We ran r2SCAN on Nb3ZrO8 (Cmmm) (+1.2% biaxial strain in the (010) plane) (remark: doubtful: the average over energy may be far from the value at the Fermi level itself, and can even change the other way) and found that its density of states within about 0.4 eV of the Fermi level is 0.841 states/eV per atom.
When ferroelectric LiNbO3 (R3c) is calculated with PBE, the theoretical band gap is 3.54 eV. Experimentally, LiNbO3 (R3c) has a band gap of 4.2 eV (trigonal, single crystal).
When LaTaO4 (P-4m2) is calculated with LAK, the hole mass (harmonic mean over directions) is 4.343 m_e.
We ran PBEsol on AuAg4In3 (P-6m2) and found that its lattice constant a is 3.044 Å, its lattice constant c is 19.54 Å, its density is 10.30 g/cm³ and its mean distance to the nearest neighbour is 2.893 Å.
When β-Si3N4 (P63/m) is calculated with revPBE+D3(BJ) (remark: doubtful: it includes the strain energy of another functional's geometry), the formation energy is -1.17 eV/atom. In experiments on it, the formation enthalpy is -828 kJ/mol (powder, 298.15 K, fluorine combustion calorimetry).
We ran HSE06@PBE on Cs2CdTe2O6 (R-3m) and found that its theoretical smallest direct gap is 4.918 eV.
When K2PtH4 (I4/mmm) is calculated with PBEsol, the theoretical band gap is 2.58 eV.
When AuAlTeSe (Pmm2) (at 4 GPa) is calculated with PBEsol+D3(BJ), the volume is 20.8 Å³/atom.
When MoZr2C2N (P3m1) is calculated with PET-OMAD-S (machine-learned potential), the lowest optical phonon at the zone centre (negative if imaginary) is 127.5 cm⁻¹.
When Ga2AlP3 (I-4m2) (under biaxial strain of -0.75% in the (001) plane) is calculated with GFN1-xTB (tight binding), the volume is 21.9 Å³/atom.
When NaMnO2 (sodium manganese(III) oxide) (P2/c) (under biaxial strain of -1.6% in the (010) plane) is calculated with PBEsol, the net magnetic moment is 0.00 μB/atom.
When ZrGe2SiO8 (Imm2) is calculated with SevenNet-l3i5+D3(BJ) (machine-learned potential), the formation energy is -2.26 eV/atom.